With SevenNet-0 (machine-learned potential), we obtain for Ti3CoLa2O10 (space group I-4m2, tetragonal) a V/N of 12.6 Å³ per atom.

Calculations on ordered Sn0.5Ge0.5 (space group I-4m2, tetragonal) (P = 4 GPa) with PBEsol+SOC yield a V/N of 21.5 Å³ per atom.

Calculations on MnLi2Cl4 (space group Fmmm, orthorhombic) (biaxial ε_∥ = -1.5%, (001) plane) with DFT-PBE yield a V/N of 19.5 Å³ per atom.

Calculations on Co3Mo3Ta2 (space group Amm2, orthorhombic) (P = 6 GPa) with PET-OMAD-S (machine-learned potential) yield a V/N of 13.7 Å³ per atom.

Calculations on HgCdAsI (space group R3m, rhombohedral) (biaxial ε_∥ = -1%, (0001) plane) with DFT (LDA) yield a V/N of 31.2 Å³ per atom.

With PBE+D3(BJ), we obtain for elemental selenium (space group C2/m, monoclinic) a V/N of 22.0 Å³ per atom. Experiment gives Se (P21/c) a volume of 29.81 Å³/atom (299 K, diffraction).

Calculations on Mg2ZnO3 (space group P3m1) (-0.8% biaxial strain in the (0001) plane) with DFT-r2SCAN yield a V/N of 11.7 Å³ per atom.

With DFT (LDA), we obtain for ScBiAl2O6 (space group P4/mmm) a V/N of 9.8 Å³ per atom.